Fe3CoPtNi7 in Pmmm / r2SCAN / lattice parameter a 3.544 Å / length of lattice vector b 3.610 Å / unit cell dimension c 10.65 Å / ρ 10.14 g/cm^3 / nearest-neighbor distance averaged over all atoms 2.481 Å
MnFeCo4Ga2 in R3m / PBEsol / lattice parameter a 3.983 Å / unit cell dimension c 39.18 Å / ρ 8.996 g/cm^3 / nearest-neighbor distance averaged over all atoms 2.423 Å / shortest center-to-vertex distance in the Ga coordination polyhedron 2.406 Å / maximum distance from Ga to its first-shell neighbors 2.884 Å
CS14 in R-3m, under 8 GPa pressure / HSE06+D3 / lattice parameter a 9.704 Å / unit cell dimension c 10.57 Å / ρ 2.662 g/cm^3 / nearest-neighbor distance averaged over all atoms 1.921 Å / shortest center-to-vertex distance in the S coordination polyhedron 1.537 Å / maximum distance from S to its first-shell neighbors 2.017 Å [measured: CS14 (R-3m) at ambient pressure: a = 10.668, c = 11.551 Å (diffraction)]
Pb3Cd2S5 in I4/mmm / HSE06 / lattice parameter a 4.140 Å / unit cell dimension c 28.33 Å / ρ 6.885 g/cm^3 / nearest-neighbor distance averaged over all atoms 2.710 Å / shortest center-to-vertex distance in the Cd coordination polyhedron 2.571 Å / maximum distance from Cd to its first-shell neighbors 2.929 Å
Sn2GeS6 in R-3, under 1 GPa pressure / r²SCAN+rVV10 / lattice parameter a 6.181 Å / unit cell dimension c 17.32 Å / ρ 4.367 g/cm^3 / nearest-neighbor distance averaged over all atoms 2.453 Å / shortest center-to-vertex distance in the Ge coordination polyhedron 2.424 Å / maximum distance from Ge to its first-shell neighbors 2.424 Å
Sc2Co2Zn in Immm / r2SCAN / lattice parameter a 3.964 Å / length of lattice vector b 5.202 Å / unit cell dimension c 7.502 Å / ρ 5.865 g/cm^3 / nearest-neighbor distance averaged over all atoms 2.433 Å
Ag9Zn in P4/m / r2SCAN (remark: doubtful: the k-mesh, or the interpolation on it, may be too coarse) / lattice parameter a 6.423 Å / unit cell dimension c 4.119 Å
Ga6NP4As in P3m1 / r2SCAN / lattice parameter a 3.777 Å / unit cell dimension c 18.59 Å / ρ 4.563 g/cm^3 / nearest-neighbor distance averaged over all atoms 2.267 Å / shortest center-to-vertex distance in the Ga coordination polyhedron 1.961 Å / maximum distance from Ga to its first-shell neighbors 2.449 Å